With GGA-PBEsol, we obtain for LiNiN (P6̄m2) a mass per unit volume of 3.56 g/cc and a density of states at the Fermi level of 0.54 per eV per atom.
With r²SCAN, we obtain for Cs₄Th₃O₈ (R3̄m) a theoretical band-gap energy of 2.49 eV.
With r2SCAN+rVV10, we obtain for PdSiSe (Pca2₁) a wavenumber of the softest optical phonon of 113 1/cm and a highest phonon frequency at Γ with the non-analytical term correction of 413 1/cm.
Calculations on Rb2LiRhBr6 (P-3m1) with r²SCAN yield an ε_elec from r2SCAN of 3.61.
Calculations on YPd₂Be₃ (P6/mmm) with r²SCAN yield a ΔH_f of -0.49 eV/atom.
Calculations on Hg3GeF6 (C2/m) with rev-vdW-DF2 yield a ΔH_f of -1.76 eV/atom.
Calculations on CaNi₂Si (P6₃/mmc) with r2SCAN, from the optical spectrum yield a plasma frequency of the conduction electrons of 5.58 eV.
With r²SCAN, we obtain for K₃Nb₃O₆(BO₃)₂ (P31m) (remark: without LO-TO splitting) a top zone-centre optical mode of 1325 1/cm.
With a relaxation time of 10 fs in r2SCAN with spin-orbit coupling, we obtain for hexagonal Li₃P (P6₃/mmc) (temperature: 600, doping: 20) a (S²σ)_max for electron doping (CRTA, τ = 10 fs, T = 600 K) of 13.1 μW/(cm K²) and a maximum p-type power factor at 600 K (τ = 10 fs) of 29.3 μW/(cm K²).
Calculations on Hg3SbS4Cl (P63mc) with r²SCAN yield a net spin moment of 0.00 μ_B/atom.
With r²SCAN, we obtain for Lu₅(BO₃)₃(CO₃)₃ (P3) a mass per unit volume of 5.62 g/cc, a signed distance to the hull of all other phases (positive above) of 41 meV/atom and a cohesive energy per atom of 6.77 eV/atom.
With HSE, we obtain for KCuBeSiSe₄ (Ama2) a theoretical direct band gap of 2.35 eV.
Calculations on BaTa2O3(AsO4)2 (R32) with r²SCAN yield an average volume per atom of 14.6 Å³/atom.
Calculations on 1T-TiTe2 (P-3m1) with r2SCAN+D4 yield a ρλ figure of merit along the least favorable axis of 72.7 10⁻¹⁶ Ω m² and a mean in-plane plasma energy ħω_p of 2.96 eV.
Calculations on ThVN₃ (Pmc2₁) with r²SCAN yield a ΔH_f of -1.47 eV/atom.
Calculations on elpasolite (K₂NaAlF₆) with r2SCAN+rVV10 yield a lowest optical phonon frequency at Γ of 67 1/cm and a highest phonon frequency at Γ with the non-analytical term correction of 675 1/cm.
Calculations on NaLiSO4 (I-4) with PBEsol, harmonic yield a lowest zone-centre optic phonon wavenumber calculated with PBEsol (negative when imaginary) of 113 1/cm, an ω_max(Γ) (PBEsol, no NAC) of 1080 1/cm, a lowest cell-doubling zone-boundary phonon frequency from PBEsol (imaginary frequencies given as negative) of 56 1/cm, a PBEsol frequency of the most unstable phonon mode (negative, or 0 if no mode is unstable) of 0 1/cm, a maximum lattice vibrational frequency at the PBEsol level of 1173 1/cm and an average phonon frequency (PBEsol) of 456 1/cm.
With LDA, we obtain for Hf₂Ni₂Bi₃ (R3m) a ΔH_f of -0.27 eV/atom.
Calculations on LiSc₄Se₅ (I4/m) with r2SCAN+rVV10 yield a ΔH_f of -1.86 eV/atom.
With r2SCAN+rVV10, we obtain for InBr₂ (Pnna) an average volume per atom of 34.5 Å³/atom.
With HSE06 with spin-orbit coupling, we obtain for BiMg₂GaTe₂ (P6₃/mmc) a bandgap calculated using HSE06 with SOC of 0.00 eV.
Calculations on TlI (Cmcm) with r2SCAN+rVV10 yield a mass per unit volume of 7.20 g/cc, a signed distance to the hull of all other phases (positive above) of -172 meV/atom and a cohesive energy per atom of 2.63 eV/atom. Measurements on it find a density of 7.1 g/cm³ (298 K) and a cohesive energy of 2.1 eV per atom.
Calculations on SrCu₂SiSe₄ (I222) with GGA-PBE yield an average volume per atom of 24.2 Å³/atom.
With r2SCAN+rVV10, we obtain for VSeS₃ (P1̄) an electron density-of-states effective mass of 4.19 mₑ, a lightest principal electron mass of 0.71 mₑ, an effective electron mass m_n* in the direction of largest mass of 5.14 mₑ, a CB to CB+1 separation ΔE at the CBM k-point of 0.36 eV, a hole density-of-states effective mass of 4.56 mₑ and a smallest principal effective mass of holes of 1.31 mₑ.
With r2SCAN+U, we obtain for LiCoF₄ (Cmmm) (no spin) an average volume per atom of 9.9 Å³/atom. In the lab, LiCoF4 (P21/c) shows a volume of 10.65 Å³/atom (diffraction).
With r²SCAN, we obtain for LaReSi (P4/nmm) a ΔH_f of -0.44 eV/atom.
With PBEsol, quasi-harmonic to first order, we obtain for Zr3C2 (C2/c) an orientationally averaged linear TEC α at room temperature (GGA-PBEsol) of 5.0 10⁻⁶/K, a linear thermal expansivity α averaged from 300 K to 1000 K using the PBEsol functional of 6.0 10⁻⁶/K, an average Grüneisen parameter at room temperature (PBEsol) of 1.14 and a (∂P/∂T)_V at room temperature from PBEsol of 2.47 MPa/K.
Calculations on Ca₂ZnWN₄ (I4̄) with r²SCAN yield a net spin moment of 0.00 μ_B/atom.
Calculations on LiAlSn₂Sb₄ (I4̄) with r2SCAN+rVV10 yield a mass per unit volume of 4.95 g/cc, a signed distance to the hull of all other phases (positive above) of 44 meV/atom and a cohesive energy per atom of 3.08 eV/atom.
With r2SCAN+rVV10, we obtain for GaTeI (Pmn2₁) a ΔH_f of -0.49 eV/atom.
Calculations on CsScMo2O8 (P-3m1) with r²SCAN yield an average volume per atom of 19.9 Å³/atom.
With r²SCAN, we obtain for Sr(OH)F (Pmn21) an average volume per atom of 14.5 Å³/atom.